Calculated properties

## KTaO3 (space group Pm-3m, cubic), (001) biaxial strain, ε = -3%
GGA-PBE results
cell volume per atom: 12 Å³/atom
measured: unstrained KTaO3 (Pm-3m): volume = 12.69 Å³/atom (298 K, diffraction)

## MoSn2 (space group P6222, hexagonal), (0001) biaxial strain, ε = +0.8%
HSE results
remark: doubtful: the step to a band edge, which was taken from another method's bands, may not hold here
calculated band gap: 0.7 eV

## Ti3Nb2N5 (space group R-3m, rhombohedral)
PET-OMAD-S (machine-learned potential) results
ΔH_f: -1.7 eV/atom

## anatase-type ZrO2 (space group I41/amd, tetragonal)
RPBE results
G_Hill: 40.21 GPa
Young's modulus (Voigt–Reuss–Hill average): 111.5 GPa
energy difference ΔE vs. the rutile-type polymorph: -53.09 meV per atom
isotropic Poisson ratio (VRH): 0.386
longitudinal sound velocity v_l (polycrystalline): 6.875 km s⁻¹
measured: ZrO2 (monoclinic, P21/c): shear modulus = 96.5 GPa; ZrO2 (phase not stated): Young's modulus = 210 GPa (approximate), Poisson's ratio = 0.31 (298 K), longitudinal speed of sound = 7.02 km/s (ceramic, sample density 5.70 g/cm3)

## Zn2TiSnO6 (space group R3, rhombohedral)
r²SCAN0 results
calculated band gap: 5.5 eV

## SrInSn (space group P63/mmc, hexagonal)
GGA-PBEsol results
bulk modulus K: 37 GPa

## SnSiGe2 (space group P-4m2)
GGA-PBE results
remark: without LO-TO splitting
maximum zone-center phonon frequency (no LO-TO splitting): 348 cm⁻¹

## AgInBr4 (space group P3m1, trigonal)
PBE+D3(BJ) results
unit-cell edge length a: 4.045 Å
c: 11.57 Å
D_calc: 5.492 g/cm^3
mean NN distance: 2.825 Å